Task: estimate the revTPSS result for the wurtzite AlN (10-10) surface (film thickness 10.8 Å).
Answer: theoretical smallest direct gap 2.894 eV
Measurements on bulk AlN (2H, P63mc) find a band gap of 6.2 eV (direct).

Task: estimate the DFT-PBEsol result for the Sn3SeTe2 (10-10) surface (P-3m1, no. 164) (film thickness 15.1 Å) (remark: doubtful: the gap is so narrow that the bands may be crossed or inverted).
Answer: theoretical smallest direct gap 0.128 eV

Task: estimate the DFT-HSE06 result for the AgO4I (1 0 0) surface (I-42m, no. 121) (film thickness 13.0 Å) (remark: doubtful: the step to a band edge, which was taken from another method's bands, may not hold here).
Answer: theoretical smallest direct gap 1.515 eV

Q: What does PBE+D3(BJ) give for Hf3ZrSe8 (C2/m, no. 12)?
A: The theoretical smallest direct gap is 0.390 eV.

Q: What does HSEsol give for the SrBaH4 (1 0 1) surface (P4/mmm, no. 123) (film thickness 14.1 Å)?
A: The theoretical smallest direct gap is 2.174 eV.

Q: What does r2SCAN+D3(BJ) give for a freestanding sheet of In2TeSe (P3m1, no. 156) (thickness 1 layer)?
A: The theoretical smallest direct gap is 1.583 eV.

Q: What does DFT (LDA) give for a freestanding sheet of InGaSSe (P3m1, no. 156) (thickness 1 layer)?
A: The theoretical smallest direct gap is 1.200 eV.

Task: estimate the PBE+D3(BJ) result for wurtzite LiCl.
Answer: theoretical smallest direct gap 6.052 eV
In the lab, LiCl (Fm-3m) shows a band gap of 9.4 eV.

Q: What does HSE06@PBE give for the Ca3BN3 (1 1 0) surface (P4/mmm, no. 123) (film thickness 7.5 Å)?
A: The theoretical smallest direct gap is 1.823 eV.

Q: What does r2SCAN+D3(BJ) give for a freestanding sheet of W2SSe3 (C2/m, no. 12) (thickness 1 layer)?
A: The theoretical smallest direct gap is 1.742 eV.

Q: What does HSEsol give for Sc3AlN4 (C2/m)?
A: The theoretical smallest direct gap is 2.394 eV.

Task: estimate the DFT-HSE06 result for the B3NP2 (1 0 0) surface (Imm2, no. 44) (film thickness 7.5 Å).
Answer: theoretical smallest direct gap 2.164 eV